DFT results

DFT (r2SCAN) predicts that BaZnF4 in #36 has a cohesive energy of 4.55 eV/atom.
DFT-PBE gives Li2Pd3B in #212 a lattice constant a of 6.818 Å. As measured, it has a = 6.753 Å (diffraction).
MACE-MPA-0 (a learned potential that was trained on PBE), at its own relaxed structure and not DFT's gives ZrPt in #63 a ΔHf of -1.08 eV/atom. Measurements on it find a formation enthalpy of -190 kJ/mol.
hybrid DFT (HSE06) predicts that TiS3 in P21/m (remark: without LO-TO splitting) has an ω_max(Γ) of 591 cm^-1. When TiS3 (P21/m) is measured, the highest zone-centre phonon is 562 cm⁻¹ (298 K, Ag mode, Raman).
r2SCAN+rVV10 gives Au a longitudinal sound speed of 3.22 km s⁻¹, a shear wave velocity of 1.07 km s⁻¹ and a TD of 139 K. In the lab, it shows a longitudinal speed of sound of 3.24 km/s (approximate), a transverse speed of sound of 1.2 km/s (293 K, hard-drawn) and a Debye temperature of 170 K (approximate).
PBE0 predicts that α-KNO3 has a ΔHf of -0.98 eV/atom. Measurements on it find a formation enthalpy of -494.5 kJ/mol (298.15 K, National Bureau of Standards evaluation of thermochemical measurements).
rev-vdW-DF2 predicts that ilmenite-type MgSiO3 has a K0 of 196 GPa. As measured, it has a bulk modulus of 212 GPa (ilmenite, adiabatic).
rev-vdW-DF2 predicts that LaCu2 in #191 has a lattice constant a of 4.315 Å and a unit-cell parameter c of 3.812 Å. In experiments on it, a = 4.346, c = 3.82 Å (300 K, powder X-ray diffraction).
PBE+U gives Fe2TiO4 in #74 a calculated min. direct gap of 0.80 eV. As measured, Fe2TiO4 (Fd-3m) has a band gap of 2.12 eV.
PBE+D3 predicts that tetragonal Mn2Sb has a total magnetic moment per atom of 0.46 μB/atom. Experimentally, it has a saturation moment per atom of 0.627 μB (0 K, absolute saturation).
hybrid DFT (HSE06) predicts that Co2B in I4/mcm has a lattice constant a of 5.135 Å and a unit-cell parameter c of 4.145 Å. Experiment gives it a = 5.014, c = 4.219 Å (Guinier powder XRD).
PBE0 predicts that antifluorite Mg2Sn has a C33 of 87.3 GPa, a C44 of 38.1 GPa and a C66 of 38.1 GPa. In the lab, Mg2Sn (Fm-3m) shows a C44 of 36.6 GPa (300 K).